DFT results

According to GGA-PBEsol, CsCl-type CoSi(110) surface (d_slab = 9.7 Å) has a surface energy of 1.13 J/m2.
At the LDA level, L12 MnZn3 (Pm-3m) (remark: not the ground state) shows a calculated band gap of 0.00 eV.
At the PBE+D3(BJ) level, Mo₂WNbS₈ (P6̄m2) shows a density of states within about 0.4 eV of the Fermi level of 0.194 states/eV per atom.
At the GGA-PBEsol level, ordered Ge₀.₈₇₅Si₀.₁₂₅ (Amm2) shows a lattice constant a of 4.002 Å, a lattice constant b of 7.994 Å and a lattice constant c of 11.28 Å.
According to r²SCAN+D3(BJ), ordered Si₂.₅Ge₀.₅N₄ (I4̄) (remark: doubtful: it includes the strain energy of another functional's geometry) has an energy of formation of -1.06 eV/atom.
According to LDA, HfCl₄ (P2/c) has a volume of 23.2 Å³/atom. In the lab, it shows a volume of 27.35 Å³/atom (diffraction).
At the PBE+D3(BJ) level, a two-dimensional crystal of WSSe (P3̄m1) (N = 2 layers) shows an electron affinity of 3.39 eV.
At the rigid-ion Morse (force field) level, Ba2ZrSnO6 (Fm-3m) shows a longitudinal speed of sound in a polycrystal of 6.625 km/s, a transverse speed of sound in a polycrystal of 3.792 km/s and an elastic Debye temperature of 515.6 K.
According to AM05, PbTaSe₂(112̄0) surface (P6̄m2) (d_slab = 5.1 Å) has a work function of 4.31 eV.
At the SevenNet-l3i5 (machine-learned potential) level, FeMnGe₂ (P2₁) shows a shear modulus (Hill average) of 50.72 GPa and a Young's modulus (Hill average) of 137.1 GPa.
At the r²SCAN+rVV10 level, a two-dimensional crystal of SnHf₂S₆ (C2/m) (N = 2 layers) shows a hole mass (harmonic mean over directions) of 0.455 m_e.
According to revPBE, Ga₂In₃Y₃N₈ (Cm) has a calculated band gap of 1.11 eV.